Calculated properties

With vdW-DF3-opt2, we obtain for rhombohedral InAl$_5$N$_4$As$_2$ (R3, no. 146) a volume of 16 Å³ per atom.

With optB88-vdW, we obtain for tetragonal platinum monogermanide (P4/nmm, no. 129) a volume of 17 Å³ per atom. As measured, PtGe (Pnma) has a volume of 16.14 Å³/atom (diffraction).

Calculations on cubic HfTiIr$_6$ (Fm$\bar{3}$m, no. 225) with DFT (PBEsol) yield an energy of formation of -0.7 eV per atom.

With RPA@r2SCAN, we obtain for monoclinic tin sesquisulfide (C2/m, no. 12) an energy of formation of -0.5 eV per atom. Experiment gives Sn2S3 (Pnma) a formation enthalpy of -263.59 kJ/mol (298 K).

Calculations on TiSi4C5 (I-4m2) with DFT (PBEsol) yield a lowest optical phonon at the zone centre (negative if imaginary) of 149.6 cm⁻¹.

With HSE06 hybrid DFT, we obtain for tetragonal AuAgBi$_4$ (P4/mmm, no. 123) (remark: doubtful: the k-mesh, or the interpolation on it, may be too coarse) a density of states within about 0.2 eV of the Fermi level of 0.366 states/eV per atom.

Calculations on orthorhombic Cu$_2$HgSnS$_2$Te$_2$ (Fmm2, no. 42) with MACE-MPA-0 (machine-learned potential) yield a bulk modulus of 46 GPa.

With DFT-LDA, we obtain for trigonal InAlP$_2$ (P3m1, no. 156) (P = 1 GPa) a calculated band gap of 1.3 eV. Measurements on Al0.5In0.5P (alloy, F-43m) find a smallest direct gap of 2.61 eV (film, 6e+17 carriers per cm³, p-type cladding layer in laser structure, photoreflectance).

Calculations on orthorhombic Sc$_3$NiCu$_2$ (Cmmm, no. 65) (+3% biaxial strain parallel to (001)) with HSE06 hybrid DFT yield a density of states within about 0.2 eV of the Fermi level of 0.508 states/eV per atom and a mean in-plane stress, positive in tension of 5.031 GPa.

Calculations on Heusler LuPd$_2$Sn (+2.25% shear, axes [001] and [110]) with MACE-MPA-0 (machine-learned potential) (remark: without LO-TO splitting) yield a top optical phonon of 143 cm⁻¹.

Calculations on KInO2 (P63/mmc) (+1% biaxial strain in the (11-20) plane) with r2SCAN+D4 yield a lowest optical phonon at the zone centre (negative if imaginary) of 52.49 cm⁻¹, a mean electronic relative permittivity of 3.599 and a long-wavelength refractive index (mean over directions) of 1.897.

Calculations on orthorhombic InGaO$_3$ (Cmc2$_1$, no. 36) with HSE06+D3(BJ) yield a calculated smallest direct gap of 3.488 eV. In experiments on InGaO3 (β-Ga2O3 type, C2/m), the band gap is 3.3 eV (approximate).

With HISS, we obtain for tetragonal MgScHf (P4/nmm, no. 129) a calculated band gap of 0.0 eV.

With r2SCAN meta-GGA, we obtain for monoclinic silver gallium telluride (C2, no. 5) a volume of 31 Å³ per atom. Measurements on AgGaTe2 (I-42d) find a volume of 29.51 Å³/atom (diffraction).

With PET-OMAD-S (machine-learned potential), we obtain for L11 PtPd (remark: without LO-TO splitting) a top optical phonon of 219 cm⁻¹.

With MACE-MPA-0+D3(BJ) (machine-learned potential), we obtain for rhombohedral YAlPAs (R3m, no. 160) (remark: without LO-TO splitting) a top optical phonon of 399 cm⁻¹.

With r2SCAN meta-GGA, we obtain for SnPbS4 (I422) a volume of 23 Å³ per atom.

With DFT (PBEsol), we obtain for trigonal Ga$_7$AlN$_5$As$_3$ (P3m1, no. 156) a calculated band gap of 0.0 eV.

With r2SCAN meta-GGA, we obtain for C54-titanium disilicide (+0.8% biaxial strain parallel to (100)) a lattice constant a of 4.769 Å, a lattice constant b of 8.297 Å, a lattice constant c of 8.586 Å, a density of 4.068 g/cm³, a mean distance to the nearest neighbour of 2.542 Å and a shortest distance from Ti to its first shell of neighbours of 2.561 Å. As measured, TiSi2 (Fddd) has a = 4.8, b = 8.268, c = 8.552 Å (diffraction, on the paper's own axes). As measured, unstrained TiSi2 (orthorhombic, Fddd) has a density of 4 g/cm³.

With HSE06 hybrid DFT, we obtain for Sr2LuAgF8 (I4/mmm) a volume of 15 Å³ per atom.

Calculations on tetragonal Ba$_3$BeN$_2$O (P4/mmm, no. 123) with TPSS (remark: doubtful) yield a hole mass (harmonic mean over directions) of 0.881 m_e.

Calculations on monoclinic Cu$_2$HgIn$_2$Se$_3$S$_2$ (Cm, no. 8) with DFT (PBEsol) yield a volume of 24 Å³ per atom.

With MACE-MPA-0 (machine-learned potential), we obtain for D022 VPt$_3$ ((100)-plane biaxial strain: +3%, cell clamped out of plane) a lowest optical phonon at the zone centre (negative if imaginary) of 70.92 cm⁻¹.

With DFT (PBEsol), we obtain for cubic BNbO$_4$ (F$\bar{4}$3m, no. 216) (+2% biaxial strain parallel to (001)) a lowest optical phonon at the zone centre (negative if imaginary) of 69.21 cm⁻¹, a mean electronic relative permittivity of 2.841, a long-wavelength refractive index (mean over directions) of 1.685 and a birefringence (extraordinary less ordinary index) of -0.036.